DFT results

Within r2SCAN+rVV10, La4Si2I3 (P-3m1) is found to have a G of 16 GPa and a Young's modulus (Y) of 40 GPa.
Ba(O2)2 (C2/c) was studied in Meep, on r2SCAN, where its polarization extinction ratio (PER) of the wire grid at 248 nm equals 5.0 dB and its wire-grid transmission for the passed polarisation at 248 nm equals 76 %.
pyrite-type MgTe2 (Pa-3) was studied in HSE06, on the structure from r2SCAN, of the electrons alone, at long wavelengths, where its birefringence Δn calculated with HSE06 equals 0.000 and its n_HSE06 equals 2.884.
Within r2SCAN+rVV10, ScMg2Sn (I4/mmm) is found to have a total magnetic moment per atom of 0.17 μB per atom.
Sc3CBi (Pm-3m) was studied in DFT-r2SCAN, where its heat of formation equals -0.77 eV per atom.
Zr3O (Cmmm) was studied in DFT-r2SCAN, where its volume equals 17.8 Å³ per atom. In the lab, Zr3O (R-3c) shows a volume of 17.83 Å³/atom (diffraction).
Within r2SCAN+rVV10, MgZn3Te4 (I-42m) is found to have a lattice thermal conductivity along the a axis at 300 K from the Boltzmann transport equation with r2SCAN of 12.97 W/m·K, a lattice thermal cond. κ_latt ∥ b (T = 300 K, r2SCAN, Boltzmann eq.) of 12.97 W/m·K, a c-axis phonon thermal conductivity κph at T = 300 K (Boltzmann transport equation, r²SCAN meta-GGA) of 12.57 W/m·K, a cutoff MFP giving half of the total lattice thermal conductivity at 300 K by the BTE with the r2SCAN meta-GGA of 395.0 nm, a direction-averaged phonon thermal conductivity of the isotopically pure crystal at 300 K from the Boltzmann transport equation with r2SCAN of 13.21 W/m·K and a fractional four-phonon contribution to the inverse lifetime of heat-carrying phonons at 300 K from Boltzmann transport theory at the r2SCAN level of 21.7 %.
GeSeS (P21/c) (temperature: 300, mass of: Se, mass: 127.6) was studied in Boltzmann equation in r2SCAN+D4, with Se's mass set to 127.6, where its off-diagonal share of the phonon thermal conductivity at 300 K from r2SCAN Boltzmann transport with one atomic species assigned a different mass equals 3.00 %, its 4-phonon to total scattering rate ratio τ_4ph⁻¹/τ_tot⁻¹ for heat-carrying modes with one element's mass rescaled (phonon BTE, r2SCAN, 300 K) equals 15.0 %, its phonon mean free path at 50% cumulative lattice thermal conductivity at 300 K (BTE, r2SCAN, one element's mass changed) equals 27.6 nm, its a-axis lattice thermal conductivity κ_lat at 300 K with mass substitution on one element (r2SCAN, phonon BTE) equals 0.88 W/m·K, its b-direction κph at 300 K from the Peierls–Boltzmann equation at the r²SCAN level, with one element assigned a different atomic mass equals 2.04 W/m·K and its κL along c at 300 K (r2SCAN BTE, mass of one atomic species changed) equals 3.62 W/m·K.
Within DFT-r2SCAN, Sr2SnO4 (P42/ncm) is found to have a lattice thermal conductivity along the a axis at 300 K from the Boltzmann transport equation with r2SCAN of 2.72 W/m·K, a lattice thermal cond. κ_latt ∥ b (T = 300 K, r2SCAN, Boltzmann eq.) of 2.72 W/m·K, a c-axis phonon thermal conductivity κph at T = 300 K (Boltzmann transport equation, r²SCAN meta-GGA) of 1.63 W/m·K, a cutoff MFP giving half of the total lattice thermal conductivity at 300 K by the BTE with the r2SCAN meta-GGA of 4.7 nm, a direction-averaged phonon thermal conductivity of the isotopically pure crystal at 300 K from the Boltzmann transport equation with r2SCAN of 2.37 W/m·K and a fractional four-phonon contribution to the inverse lifetime of heat-carrying phonons at 300 K from Boltzmann transport theory at the r2SCAN level of 13.6 %.
Within r2SCANh, β-TaON (P21/c) is found to have a volume of 10.6 Å³ per atom. In experiments on TaON (P21/c), the volume is 10.76 Å³/atom (diffraction).
Within Boltzmann equation in r2SCAN, Sc2InO (P63/mmc) (temperature: 300) is found to have a mean relative phonon linewidth at 300 K (BTE, r2SCAN) of 0.74 % and a ratio of coherence conductivity κc to total lattice thermal conductivity κL at 300 K (BTE with the r2SCAN functional) of 0.60 %.
Within r2SCAN+rVV10, BaLa3Te4 (R-3m) is found to have a mass density of 6.20 g/cm^3, a decomposition energy (negative if stable) of 13 meV per atom, an E_coh of 5.01 eV per atom and an electronic density of states at the Fermi level N(EF) of 0.58 per eV per atom.